With GLLB-SC, we obtain for α-cristobalite SiO2 (P41212) (+2% uniaxial strain along [001]) a calculated band gap of 9.87 eV. As measured, unstrained SiO2 (phase not stated) has a band gap of 9.0 eV (indirect). With DFT-LDA, we obtain for AsGaY2N4 (Pm, No. 6) a volume of 14.7 Å³ per atom. With PET-MAD-S 1.6 (machine-learned potential), we obtain for fluorite-type PtGa2 (Fm-3m) (on the lattice of PtAl2) a shear modulus (Hill average) of 8.17 GPa, a Young's modulus (Hill average) of 23.94 GPa, an elastic constant C11 of 127.9 GPa, an elastic constant C12 of 106.2 GPa and an elastic constant C44 of 6.74 GPa. With GGA-PBEsol, we obtain for LiNbS3 (R3c) (at 16 GPa) a volume of 15.5 Å³ per atom. With PET-OMat-S (machine-learned potential), we obtain for TiY2Ge2 (P4/mbm, No. 127) a formation energy of -0.73 eV per atom. Calculations on anti-Ruddlesden-Popper Ba4Sb2O with GGA-PBEsol yield a formation energy of -1.52 eV per atom. With MACE-MPA-0 (machine-learned potential), we obtain for MnFe2PdNi8 (Pmmm) (remark: without LO-TO splitting) a highest zone-center phonon frequency of 259 cm⁻¹. Calculations on alpha-Hf with r2SCAN+SOC yield a density of states within about 0.2 eV of the Fermi level of 0.680 states/eV per atom and a mean Fermi velocity of 4.439 10⁵ m/s. With GGA-PBEsol, we obtain for LiMoSO (R3m, No. 160) (at 15 GPa) a calculated band gap of 0.00 eV. Calculations on a 2D form of ordered WS1.5Se0.5 with AM05 (remark: doubtful) yield an ionization potential of 5.48 eV. With GGA-PBE, we obtain for HfSi2O6 (C222, No. 21) a formation energy of -2.98 eV per atom. With r²SCAN, we obtain for VSiC2 (P63mc) a density of states within about 0.2 eV of the Fermi level of 0.483 states/eV per atom. With GGA-PBE, we obtain for TiCoAl (P3m1, No. 156) an elastic constant C44 of 34.95 GPa. Calculations on fluorite MgF2 (Fm-3m, No. 225) (-3% uniaxial strain along [110], other dimensions held) with GW (G0W0 from PBE) yield a calculated smallest direct gap of 10.90 eV. In the lab, unstrained MgF2 (P42/mnm) shows a band gap of 12.4 eV (reflectance). With rev-vdW-DF2, we obtain for MgPbO2 (P4/nmm) a formation energy of -1.87 eV per atom. With PET-OMat-S (machine-learned potential), we obtain for Mg4TeO7 (F-43m, No. 216) (-1.2% biaxial strain in the (001) plane) an energy relative to the unstrained cell of 1.264 meV/atom and a mean in-plane stress, positive in tension of -1.410 GPa.